Computed values

r2SCAN meta-GGA run on LaPt3Sb in I4mm, (100) surface, 12.5 Å film finished: density of states within about 0.2 eV of the Fermi level = 0.514 states/eV per atom
SOGGA run on Sc4GeS3 (100) in I4/mmm, 13.1 Å thin film finished: work function = 3.2 eV
r2SCAN meta-GGA run on YbPt2B in P6222, (11-20) surface, 6.2 Å film (remark: doubtful) finished: density of states within about 0.2 eV of the Fermi level = 3.122 states/eV per atom
HSE06 hybrid DFT run on K2Na2Ag2SbBi in Pm finished: volume = 32 Å³ per atom
DFT (PBEsol) run on Bi2InSbTe6, film with its surfaces parallel to the (010) planes, film thickness ~10 Å, plane indexed on the ordered lattice, V replacing the outermost Sb atoms finished: net magnetic moment = 0.2 μB per atom
rev-vdW-DF2 run on BaPt2CuGa4 in R-3m finished: density of states within about 0.2 eV of the Fermi level = 0.434 states/eV per atom
HSE06 hybrid DFT run on zinc-blende GaAs, Cl atom occupying an As lattice site, substitution level 1/27 finished: calculated widest gap near the Fermi level = 1.040 eV [observed: undoped GaAs (F-43m): band gap 1.35 eV (direct)]
DFT (PBEsol) run on CaY2Te3 in P-3m1, neutral Te-on-Ca antisite, 24-atom cell, from the pure elements finished: formation energy = 2.9 eV
HSE06 hybrid DFT run on Co5CuAl6 in Cmmm, neutral missing Al atom (next to 6 Al, 6 Co and 2 Cu), 36-atom host supercell finished: density of states within about 0.4 eV of the Fermi level = 0.274 states/eV per atom, spin polarisation near the Fermi level = -1.35 %, net spin moment of the cell = 13.25 μB, largest spin moment on one atom = 1.412 μB
HSE06 hybrid DFT run on orthorhombic antiperovskite Ba3GeO (100), 11.3 Å thin film finished: calculated band gap = 0.2 eV [observed: bulk Ba3GeO (orthorhombic inverse perovskite, Pnma): band gap 0.58 eV (ceramic, 300 K, diffuse reflectance)]
optB88-vdW run on Ca2Pt4AgGa3 in P-4m2 finished: density of states within about 0.4 eV of the Fermi level = 0.369 states/eV per atom
r2SCAN+rVV10 run on Sn5S6Se4, N atom occupying a S lattice site (site 2 of 3) in a sheet, substitution level 1/12 (remark: doubtful) finished: electron affinity = 5.6 eV
vdW-DF-cx run on Zn2SiO4 in I-42d finished: calculated widest gap near the Fermi level = 2.930 eV, calculated gap between filled and empty levels = 2.930 eV [observed: Zn2SiO4 (willemite, R-3): band gap 5.4 eV]
HSE06 hybrid DFT run on BaMgAu in P31m, neutral Mg-on-Ba antisite, 27-atom host supercell finished: density of states within about 0.4 eV of the Fermi level = 0.548 states/eV per atom
r2SCAN meta-GGA run on Mg3LaY2Ir3 in Amm2, (010) surface, 6.3 Å film finished: work function = 3.2 eV
HSE06 hybrid DFT run on CaMgCu (010) in P2_1/c, 8.5 Å thin film finished: density of states within about 0.2 eV of the Fermi level = 0.505 states/eV per atom
r2SCAN+rVV10 run on MgPt2Ni (100) in I4/mmm, 7.8 Å thin film (remark: doubtful: it includes the strain energy of another functional's geometry) finished: surface energy = 2.1 J/m²
DFT (PBEsol) run on Ni2CuIn2 (10-10) in P-3m1, 3.6 Å thin film finished: work function = 4.2 eV
DFT-LDA run on Cs2MgBr2Cl2 in I4/mmm finished: volume = 31 Å³ per atom
DFT-LDA run on Sr2ZrPbO6 in P2_1/c, Bi atom occupying a Zr lattice site, substitution level 1/4 (remark: doubtful: it includes the strain energy of another functional's geometry) finished: substitution energy = 8.0 eV
PET-OMAD-S (machine-learned potential) run on Ga3AlN2As2 in Cm finished: volume = 16 Å³ per atom
SOGGA run on Sc4Ag2ZnGa in R-3m, (11-20) surface, 9.5 Å film (remark: doubtful: it includes the strain energy of another functional's geometry) finished: surface energy = 1.4 J/m²
DFT (PBEsol) run on CaAl2Se4 (100) in I422, 7.4 Å thin film finished: ionization potential = 6.2 eV
r2SCAN+D3(BJ) run on ThOPo in P4/nmm, freestanding sheet, 2-layer stack finished: electron affinity = 4.3 eV